DFT results

According to OFR2, orthorhombic SiS2 (Ibam) has an a of 5.692 Å, a lattice parameter b of 9.587 Å and a c of 5.544 Å. In the lab, it shows a = 5.564 Å (structure determination, on the paper's own axes). According to PBE0, Cs2Hg3I8 (Cm) (remark: it relaxed far from the starting structure) has an a of 7.606 Å, a lattice parameter b of 22.523 Å, a c of 8.253 Å and an interaxial angle β of 109.17 deg. At the LAK level, Be4Si2O7(OH)2 (Cmc2_1) shows an a of 8.725 Å, a lattice parameter b of 15.291 Å and a c of 4.584 Å. In the lab, it shows a = 8.713, b = 15.268, c = 4.568 Å (diffraction, on the paper's own axes). According to optB86b-vdW, Cr7C3 (Pnma) has an a of 4.475 Å, a lattice parameter b of 6.881 Å and a c of 12.006 Å. As measured, Cr7C3 (Pnma) has a = 4.526, b = 7.01, c = 12.142 Å (diffraction, on the paper's own axes). At the GGA-PBE level, SrB4O7 (Pmn2_1) shows an a of 10.826 Å, a lattice parameter b of 4.471 Å and a c of 4.279 Å. Experimentally, it has a = 10.711, b = 4.427, c = 4.235 Å (diffraction, on the paper's own axes). According to LAK, tetragonal TlInSe2 (I4/mcm) has an a of 8.428 Å and a c of 7.040 Å. In experiments on it, a = 8.075 Å. According to HSEsol, FeTe2O5Br (P2_1/c) has an a of 13.348 Å, a lattice parameter b of 6.558 Å, a c of 14.187 Å and an interaxial angle β of 108.30 deg. According to GGA-PBE, Ba3ZnSb2O9 (P63/mmc) has an a of 5.922 Å and a c of 14.690 Å. Measurements on it find a = 5.857 Å (6-layer polytype, 295 K, powder X-ray diffraction). At the GGA-PBE level, FeB-type HfSi (Pnma) shows an a of 6.900 Å and a c of 5.249 Å. In experiments on it, a = 6.889, b = 3.772, c = 5.223 Å (diffraction, on the paper's own axes). According to GGA-PBEsol, hexagonal ErSi2 has an a of 4.061 Å and a c of 3.798 Å. As measured, it has a = 3.78 Å (hexagonal). According to rev-vdW-DF2, bismoclite (BiOCl) has an a of 3.914 Å and a c of 7.389 Å. As measured, it has a = 3.9, c = 7.38 Å (bismoclite, X-ray diffraction). According to vdW-DF2, Tl2Ba2CaCu2O8 (I4/mmm) has an a of 3.961 Å and a c of 30.814 Å. Experimentally, Tl2Ba2CaCu2O8 (I4/mmm) has a = 3.855 Å (Tl-2212, single crystal, self-flux grown, nominal oxygen content).